Experimentally, FePd (P4/mmm) has an ordered moment of 3.01 μB (for Fe, extrapolated from room temperature to 0 K, by neutron diffraction). Experimentally, FePd (L1_0, P4/mmm) has a saturation magnetisation of 1.382 T (298 K). With r²SCAN, we obtain for L10 FePd in P4/mmm a maximum magnetic moment on an individual atom of 3.27 Bohr magnetons, a μ_0M of 1.48 T, an absolute DOS spin polarization at E_F of 59 % and a lowest energy among non-FM spin configurations, referenced to FM of 87 meV per magnetic atom.

With r²SCAN, we obtain for orthorhombic CsGdSiS4 in P2_12_12_1, No. 19 (remark: the magnetic order is undecided) a total magnetic moment per atom of 0.00 μB per atom.